Calculated properties

Ti2MoN3 (space group Immm, No. 71), external pressure of 8 GPa; PBE; near-Fermi-level density of states (DOS, window half-width ≈ 0.2 eV) 0.460 states/eV per atom
W2GeSi3 (space group Pm), +3% uniaxial strain along [001]; SevenNet-l3i5 (machine-learned potential); E(ε) − E(0) 9.665 meV atom⁻¹; axial stress under uniaxial loading (tensile positive) 6.807 GPa
TiNiSi (space group F-43m); PET-OMat-S (machine-learned potential); ΔE_f -0.75 eV per atom
w-aluminum nitride; PBE; unit-cell parameter a 3.129 Å; lattice parameter c 5.016 Å; D_calc 3.201 g/cm3; mean nearest-neighbor separation 1.902 Å [measured: a = 3.11, c = 4.98 Å (wurtzite), density 3.26 g/cm³ (hexagonal, theoretical)]
NaMn2InTe4 (space group I-42m, No. 121), under uniaxial strain of +3% in the [110] direction; r²SCAN; electron effective mass m* 0.73 m_e
In2SbF (space group P-6m2, No. 187), external pressure of 2 GPa; LDA; volume 21.6 Å3/atom
YInAl2O6 (space group R32); HSE06@PBE; calculated direct gap E_g,dir 3.951 eV
InBiGaAlSb4 (space group Ama2, No. 40); r²SCAN; ΔE_f -0.05 eV per atom
CdNiSi2O6 (space group C2/c); PBEsol; electron effective mass m* 2.86 m_e
In5GaSb6 (space group C2/m, No. 12), [010]–[001] shear strain: +1.2%; PBEsol+D3 (remark: doubtful); near-Fermi-level density of states (DOS, window half-width ≈ 0.4 eV) 0.544 states/eV per atom
TaPbS2 (space group P63/mmc, No. 194); PBE; near-Fermi-level density of states (DOS, window half-width ≈ 0.2 eV) 0.338 states/eV per atom
InAgAu2Sn2 (space group Immm, No. 71); PBE; near-Fermi-level density of states (DOS, window half-width ≈ 0.2 eV) 0.424 states/eV per atom
MoSSe, 2D form, biaxially strained in plane by +3%; r²SCAN; E_vac − E_VBM 5.68 eV
Ir4AlGa3 (space group Im-3m, No. 229); PBE (remark: doubtful); near-Fermi-level density of states (DOS, window half-width ≈ 0.2 eV) 0.356 states/eV per atom
CaLa2Cu2O6 (space group I4/mmm, No. 139); PBE+D3; ΔE_f -2.34 eV per atom
Si2GeSn (space group P-4m2), -1% biaxial strain in the (001) plane; PBEsol; volume 23.7 Å3/atom
Rb4TiSe4 (space group P-43m, No. 215); optB88-vdW (remark: doubtful: it includes the strain energy of another functional's geometry); ΔE_f -1.27 eV per atom
NiCu2Ag (space group P4/mmm, No. 123); WC; volume 12.5 Å3/atom
tetragonal BaTiO3 (space group P4mm); r2SCAN+rVV10; energy difference ΔE with respect to the Pm-3m phase -2.14 meV atom⁻¹
WReSe4 (space group P-6m2, No. 187), external pressure of 1 GPa; r²SCAN; near-Fermi-level density of states (DOS, window half-width ≈ 0.2 eV) 0.541 states/eV per atom
hafnium ditelluride (HfTe2) (space group P-3m1, No. 164), under uniaxial strain of -1.2% in the [0001] direction; rev-vdW-DF2; frequency of the lowest Γ-point optical mode (negative values denote imaginary frequencies) 91.49 cm-1
Cu3Al (space group Pmmn), -3% biaxial strain in the (001) plane; WC; near-Fermi-level density of states (DOS, window half-width ≈ 0.2 eV) 0.282 states/eV per atom
cobalt (Co) (space group Fm-3m, No. 225); LDA; volume 10.0 Å3/atom [measured: volume 11.13 Å³/atom (291 K, diffraction)]
Cd6S5Se (space group Cm, No. 8); MACE-MPA-0 (machine-learned potential); K_0 49 GPa